Calculated properties

- MnAlSi62 (space group R3m): HSE06 theoretical band gap 0.44 eV
- CsBiO3 (space group P63/mmc): HSE06 theoretical band gap 2.80 eV
- Hf2CO2(0001) slab (space group P-3m1): r²SCAN+rVV10 surface energy 0.76 J m⁻²
- thortveitite-type magnesium pyroarsenate: r²SCAN+rVV10 mass density 4.00 g/cm^3, energy relative to competing phases 7 meV atom⁻¹, cohesive energy per atom 4.79 eV atom⁻¹ [measured: density = 3.982 g/cm³ (thortveitite type, directly measured density)]
- SrDy3Si4 (space group P21/m): r²SCAN+rVV10 mass density 6.32 g/cm^3, energy relative to competing phases 37 meV atom⁻¹, N(E_F) 0.49 per eV per atom
- MnGa15As15Se (space group R3m): r2SCAN formation energy -0.46 eV atom⁻¹
- FeVW4Se12 (space group Pm): r2SCAN atomic volume 21.5 Å³/atom
- ZnSnN2 (zinc tin nitride) (space group P31m), point defect O(N): the study of a defect (r²SCAN+rVV10, against HSE06's band edges) defect formation energy for a midgap Fermi level, minimized over the allowed atomic chemical potentials -1.42 eV
- BiHf7Zr8O32 (space group Cmm2), non-spin-polarized: r2SCAN formation energy -3.55 eV atom⁻¹
- Mn11ScGe11O33(BO3) (space group P1): HSE06 mass density 4.78 g/cm^3, energy relative to competing phases 21 meV atom⁻¹
- ScBe4C2N (space group R3m): HSE06 theoretical E_g (direct) 2.70 eV
- Bi2ZnS4 (space group Fd-3m): r2SCAN atomic volume 25.0 Å³/atom
- InSbO2F4 (space group P21/c): r²SCAN+rVV10 bulk modulus B 53 GPa
- Ni5Ge4Si (space group P21/c), (100) surface, slab: large: r2SCAN H adsorption energy (r2SCAN) -0.26 eV, O adsorption energy (r2SCAN) 0.49 eV, r²SCAN adsorption energy difference ΔE_H* − ΔE_O* -0.75 eV
- NbRuAu(001) slab (space group Pmma): r2SCAN adsorption energy of intact H2O (r²SCAN) -0.26 eV
- GaCrO3 (space group C2/c): r²SCAN+U G 81 GPa, elastic modulus 213 GPa
- NaInSe2 (space group R-3m): r²SCAN+rVV10 atomic volume 23.7 Å³/atom [measured: volume = 23.79 Å³/atom (diffraction)]
- GaAs (gallium(III) arsenide), point defect H(i): r²SCAN, against HSE06's band edges donor level below the CBM 0.52 eV, acceptor level above the VBM 0.83 eV, ionization energy of the deepest defect level, measured from the nearer band edge 0.52 eV, H⁺ interstitial formation energy at the valence band edge 1.49 eV
- YGe (space group Cmcm): r2SCAN formation energy -0.95 eV atom⁻¹
- Cu2GeTeS2 (space group Imm2): HSE06 atomic volume 21.2 Å³/atom
- Rb4Ag3Cl10 (space group I4/mmm): r²SCAN+rVV10 formation energy -1.47 eV atom⁻¹
- Ca3GeO4(O2) (space group Pnma): HSE06 theoretical E_g (direct) 5.05 eV
- Ba2FeTaO6 (barium iron tantalate) (space group Fm-3m), (111) facet: r²SCAN+U surface energy 1.36 J m⁻²
- MgZnAlO2(BO3) (space group Pbam): r²SCAN, at 300 K with vibrations vibrationally corrected r²SCAN volume at 300 K 9.16 Å³/atom